First-principles data

Within r2SCAN, Ga2RuO6 (Pbcn, no. 60) is found to have an atomic volume of 10 Å³/atom.
Within r²SCAN+rVV10, Al3RhO6 (R-3) is found to have an atomic volume of 9 Å³/atom.
SrMg2Ge (P63/mmc) was studied in r2SCAN, where its atomic volume equals 26 Å³/atom.
Within r²SCAN+rVV10, PdScAlTe5 (P3m1, no. 156) is found to have an atomic volume of 29 Å³/atom.
Within r2SCAN, Ca2MgO3 (Cmc21) is found to have an atomic volume of 13 Å³/atom.
Ba2CuO2(BO3) (C2/m, no. 12) was studied in r2SCAN, where its atomic volume equals 16 Å³/atom.
Within r²SCAN+rVV10, GeAs2Se5 (P2_1/c, no. 14) is found to have an atomic volume of 27 Å³/atom.
Experiment gives TiSe2 (P-3m1) a volume of 21.80 Å³/atom (diffraction). TiSe2 (titanium diselenide) (R-3c, no. 167) was studied in r²SCAN+rVV10, where its atomic volume equals 23 Å³/atom.
Within r2SCAN, NaTiHg (P4/nmm, no. 129) is found to have an atomic volume of 23 Å³/atom.
Ga2Te3 (gallium(III) telluride) (Imm2, no. 44) was studied in r2SCAN, where its atomic volume equals 32 Å³/atom.
Experiment gives TaON (P21/c) a volume of 10.76 Å³/atom (diffraction). Within r²SCANh, beta-tantalum oxynitride is found to have an atomic volume of 11 Å³/atom.
GeTaS4 (C2/m, no. 12) was studied in r²SCAN+rVV10, where its atomic volume equals 23 Å³/atom.